Computed values

SOGGA gives Ra4TeSeF4 (space group Cmmm) a formation enthalpy of -2.93 eV/atom.
r2SCAN+D3(BJ) predicts that Be2Ge2PBi3 (space group C2) has an atomic volume of 24.6 A^3/atom.
MVS predicts that AlIn3Se4 (space group Pm-3m) has a DOS near EF (about ±0.2 eV) of 0.409 states/eV per atom.
DFT-HSE06 predicts that ordered Mg0.4Cd0.6S (space group R-3m) (+1% isotropic strain within the (10-10) plane) has a computed energy gap of 1.95 eV.
In the lab, TiRh3 (Pm-3m) shows a volume of 13.96 Å³/atom (diffraction). DFT-r2SCAN gives TiRh3 (space group R-3m) an atomic volume of 13.9 A^3/atom.
DFT-r2SCAN gives Ti4IrAg (space group P4/mmm) a ρ of 8.350 g/cm3, an average nearest-neighbor distance of 2.751 Å, a lattice constant a of 3.015 Å, a c lattice constant of 10.76 Å and a mean Ag-site bond distance (CN = 12) of 2.937 Å.
DFT-r2SCAN predicts that NbW4 (space group I4/m) (remark: without LO-TO splitting) has a top zone-centre optical mode of 261 cm-1.
DFT-r2SCAN gives magnesium peroxide (space group Pa-3) (-4.5% isotropic strain within the (001) plane) a wavenumber of the lowest-lying optical phonon at the Brillouin zone centre (negative if imaginary) of 207.7 cm-1.